Calculated properties

Calculations on InAl2BiSb2(001) surface [#44] with r²SCAN+rVV10 yield a surface energy of 0.67 J/m2.

With r²SCAN+U, we obtain for Cs2CdCoO4 [#82] a net moment of 0.00 μB/atom.

With r²SCAN+rVV10, we obtain for K4CuIn5Se10 [#9] a shear modulus of 15 GPa and a Young's modulus of 36 GPa.

With r2SCAN, we obtain for MgZn4InAlO8(11-23) surface [#160] a surface energy of 1.36 J/m2.

Calculations on Na2BiTi2TaO3F12 [Cc] with r²SCANh yield a net moment of 0.00 μB/atom.

Calculations on Ba2NbO4 [P4/mmm] (spin-orbit: if heavy) with r2SCAN yield a resistivity at 300 K of a square wire 8 nm wide in r2SCAN, with any correction for spin-orbit coupling of 27.4 μΩ cm.

Calculations on NiIr3 [Pm-3m] with r2SCAN yield a net moment of 0.60 μB/atom.

Calculations on HfSiAs [P4/nmm] with phonons alone in r²SCAN, at 300 K yield a mean free path of electrons at 300 K in r2SCAN of 9.2 nm.

With r²SCAN+rVV10, we obtain for TlCu2TaTe4 [#5] a theoretical least direct gap of 1.21 eV.

With r2SCAN, we obtain for cubic perovskite SrGeO3(211) surface a surface energy of 1.00 J/m2.

With r2SCAN, we obtain for LaTaO4 [P21/c] a volume of 13.7 Å³/atom. Experimentally, LaTaO4 (Cmc21) has a volume of 13.61 Å³/atom (diffraction).

Calculations on Ag4CuI5 [#2] with DD-r²SCANH with spin-orbit coupling yield a theoretical band gap of 2.87 eV.

With HSE06, we obtain for paratellurite (TeO2) a lattice thermal conductivity along a at 300 K by the Boltzmann equation in HSE06 of 3.11 W/(m K), a lattice thermal conductivity along b at 300 K by the Boltzmann equation in HSE06 of 3.11 W/(m K), a lattice thermal conductivity along c at 300 K by the Boltzmann equation in HSE06 of 3.26 W/(m K), a free path beyond which half of the heat is carried at 300 K by the Boltzmann equation in HSE06 of 19.4 nm, a mean lattice thermal conductivity with one isotope of each element at 300 K by the Boltzmann equation in HSE06 of 3.17 W/(m K) and a share of the heat-carrying phonons' scattering that is by four-phonon collisions at 300 K by the Boltzmann equation in HSE06 of 8.0 %. In the lab, TeO2 (P41212) shows a thermal conductivity of 3 W/(m K) (paratellurite, in the basal plane) and a thermal conductivity of 3 W/(m K) (paratellurite, single crystal).

Calculations on LiGe [#10] with r2SCAN yield a net moment of 0.00 μB/atom.

With r²SCAN+rVV10, we obtain for Sr3Ge2N2 [P21/m] a ratio of the highest to the middle plasma frequency of 6.2.

Calculations on CsTi2V3O12 [#167] with r²SCAN+U yield a bulk modulus of 90 GPa.

With perturbation theory (r²SCAN), we obtain for AgGaTeS [#33] (temperature: 900, bands: hse06, carriers: electrons, doping: 19) an electronic permittivity, as AMSET was given it of 7.6.

Calculations on Pt5AlI2 [#139] with r²SCAN+D4 yield an energy of formation of -0.30 eV/atom.

Calculations on YInAl [#194] with r2SCAN yield a density of 5.55 g/cm³, an energy above competing phases of 52 meV/atom, a cohesive energy of 3.90 eV/atom and a states at Fermi level of 0.38 per eV per atom.

Calculations on TaNi3 [#59] with r2SCAN yield an energy of formation of -0.34 eV/atom.

With r²SCAN+rVV10, we obtain for PbSb2O6 [#162] a theoretical band gap of 2.54 eV. Experiment gives PbSb2O6 (P-31m) a band gap of 3.54 eV (powder, UV-vis diffuse reflectance).

With r2SCAN, we obtain for Hf6Sn2O(331) surface [#225] a surface energy of 1.42 J/m2.

With r2SCAN, we obtain for TiRuZnSi [#216] a density of 7.43 g/cm³ and a cohesive energy of 4.71 eV/atom.

With HSE06, we obtain for Rb2Mn3Te4 [#72] a theoretical band gap of 2.75 eV.

Calculations on perovskite CaMoO3 with r2SCAN yield a contrast of the reflectance between polarisations at 633 nm of 5 points, a mean ε2 of the transitions between bands from 800 to 2500 nm of 4.6, a mean absorption of a small sphere in water from 700 to 1350 nm of 15.4 μm² per μm³ and a mean absorption of a small sphere in water from 400 to 700 nm of 19.8 μm² per μm³.

With perturbation theory (r²SCAN), we obtain for CaSn4Te5 [#87] (temperature: 600, bands: hse06, carriers: electrons, doping: 19) an electronic permittivity, as AMSET was given it of 30.3.

Calculations on FeSn2GeS4 [#1] with r2SCAN yield a net moment of 0.00 μB/atom.

With r2SCAN, we obtain for β-brass (CuZn) (spin-orbit: if heavy) a phonon-limited resistivity at 300 K along the best direction in r2SCAN, with any correction for spin-orbit coupling of 3.93 μΩ cm, a ratio of the highest to the lowest resistivity by direction in r2SCAN, with any correction for spin-orbit coupling of 1.00, a phonon-limited resistivity at 77 K by Ziman's formula in r2SCAN, with any correction for spin-orbit coupling of 0.73 μΩ cm, a rise of the phonon-limited resistivity with temperature at 300 K in r2SCAN, with any correction for spin-orbit coupling of 0.352 % per K, a Drude lifetime of the electrons at 300 K in r2SCAN, with any correction for spin-orbit coupling of 12.8 fs and a plasma energy in r2SCAN, with any correction for spin-orbit coupling of 9.87 eV.

With r²SCAN+U+rVV10, we obtain for Na2TiCl6 [#164] a net moment of 0.00 μB/atom.

With HSE06, we obtain for K3CuIn4Se8 [#4] a theoretical band gap of 2.42 eV.

Calculations on Pb3LaTiNb3O14 [#1] with r2SCAN yield a bulk modulus of 118 GPa.

With Meep, on r²SCAN+rVV10 with the gap of G₀W₀@r²SCAN, we obtain for Rb2In2TeS3 [#15] (gap: G0W0, wavelength: 193, period: 100, width: 30, height: 150) a wire-grid extinction ratio at 193 nm of 39.2 dB and a wire-grid transmittance at 193 nm of 26 %.